DFT results

When triclinic Na5Ir2HF12 (#1) is calculated with r²SCAN, the ΔEf is -2.30 eV/atom.
We ran r²SCAN on YFe2B2 (I4/mmm) and found that its density is 6.19 g cm⁻³, its energy relative to competing phases is 39 meV per atom, its cohesion energy is 5.51 eV/atom and its electronic DOS g(EF) is 0.33 per eV per atom.
When monoclinic Li6Nd(BO3)3 (#14) is calculated with r²SCAN, the r2SCAN full-QHA average linear CTE at 300 K is 17.0 ppm/°C and the percentage of the positive CTE contribution offset by negative-Grüneisen modes at 300 K (r2SCAN) is 0.0 %.
When BiPaO4 (Pnna) is calculated with r²SCAN, the high-frequency dielectric constant is 4.73, the wavenumber of the lowest optical phonon at the Γ point is -31 cm⁻¹ and the ω_max(Γ) with LO–TO splitting is 774 cm⁻¹.
When rhombohedral SmOBr (#166) is calculated with HSE (remark: 4f levels left out), the calculated smallest direct gap is 5.42 eV.
We ran HSE on tetragonal BaMnAsF (#129) and found that its calculated band gap is 1.86 eV.
When hexagonal YTe (#194) is calculated with phonons alone in PBEsol, at 300 K, the electron mean free path at 300 K is 4.5 nm.
When tetragonal Nb5VTe4 (#123) is calculated with r2SCAN+rVV10, the ΔEf is -0.38 eV/atom.
We ran r2SCAN+rVV10 with independent particles and r2SCAN+rVV10's gap on rhombohedral BaNb2WSe6 (#155) and found that its ε∞ (IPA) is 11.03 and its spread in the absorption edge across light polarizations is 0.60 eV.
When hexagonal Hf3Tc3BeGe2 (#189) is calculated with GGA-PBEsol, the net magnetic moment μ is 0.00 Bohr magnetons per atom.
We ran r2SCAN with independent particles and HSE06's gap, at long wavelengths on NaMg4AlP4 (C2/m) (gap: HSE06, wavelength: 589, thickness: 500) and found that its index of refraction n(λ → ∞) at the independent-particle level is 2.70 and its Δn(ω→0) in the IPA is 0.082.
When Cs2Se2 (Immm) is calculated with GGA-PBEsol, the pressure dependence of the mean index of refraction d⟨n⟩/dP is 54.29 10⁻³ per GPa, the max. stress optical coefficient (SOC) is 71.84 per TPa, the maximum M2 (longitudinal acoustic mode) is 120.23 10⁻¹⁵ s³/kg and the Brillouin figure (n⁷p²/ρv)_max is 1046.1 10⁻⁹ m² s/kg.
We ran r²SCAN on BaSnF6 (R-3) and found that its density is 5.26 g cm⁻³, its energy relative to competing phases is -105 meV per atom and its cohesion energy is 4.69 eV/atom.
We ran HSE on monoclinic GeSi2N4 (#11) and found that its calculated band gap is 5.31 eV.
We ran r²SCAN on orthorhombic SrPd2H3 (#71) and found that its energy relative to competing phases is 28 meV per atom and its electronic DOS g(EF) is 0.14 per eV per atom.
We ran r²SCAN on tetragonal Na2BaP2 (#139) and found that its ΔEf is -0.78 eV/atom.
We ran HSE on tetragonal SrHfN2 (#129) and found that its calculated smallest direct gap is 2.60 eV.
We ran r2SCAN, from the Fermi surface on tetragonal Pd2PtCd (#123) and found that its average Drude plasma frequency is 6.15 eV.
We ran r2SCAN+rVV10 on Li2ZrBi2 (P-3m1) and found that its density is 7.16 g cm⁻³, its cohesion energy is 3.36 eV/atom and its electronic DOS g(EF) is 0.194 per eV per atom.
We ran r2SCAN+rVV10 on monoclinic TaNbTe2I2 (#12) and found that its ΔEf is -0.54 eV/atom.
We ran r2SCAN+rVV10 with independent particles and HSE06's gap, where absorption reaches 1 per μm on Cs2Re2S5 (R-3c) and found that its photon energy at α = 1 × 10⁴ cm⁻¹ is 1.90 eV.
Experimentally, Sr2InSbO6 (P21/c) has an optical gap of 4.0 eV (roughly, leaving aside a weak absorption at lower energies, at room temperature, by diffuse reflectance, on a powder). When double perovskite Sr2InSbO6 is calculated with DD-r2SCANH with spin-orbit coupling, the calculated band gap is 4.78 eV.
When orthorhombic NaInSnO4 (#62) (temperature: 300) is calculated with Boltzmann equation in PET-MAD, on a structure that the potential relaxed and DFT didn't, the coherence fraction κC/κL at 300 K (MLIP, BTE) is 7 %, the four-phonon scattering rate normalized to the total rate for heat-carrying phonons at 300 K (BTE with MLP force constants) is 12 % and the phonon MFP at 50% of cumulative κL at 300 K from the Boltzmann transport equation with an MLIP is 19.4 nm.
We ran r2SCAN+U on cubic ZnNiO2 (#227) and found that its mean atomic volume is 9.4 Å3/atom.